How well do first-principles methods describe KB5O7(OH)2·H2O (P21/c)?

### Volume
| source | value | notes |
|---|---|---|
| r2SCAN+rVV10 | 9.71 Å³/atom | calculated |
| lab | 10.09 Å³/atom | 293 K, diffraction |